{"compound": "Ruddlesden-Popper Sr2TiO4", "space_group": "I4/mmm", "method": "RPBE", "E_f [eV per atom]": -2.86, "lab value": "formation enthalpy -2287.4 kJ/mol (298 K)"}
{"compound": "hexagonal Ca1 O11 Ta4", "space_group": "P6_322", "system": "single point on the r2SCAN geometry", "method": "B3LYP", "calculated E_gap [eV]": 5.45, "lab value": "band gap 4.4 eV (powder)"}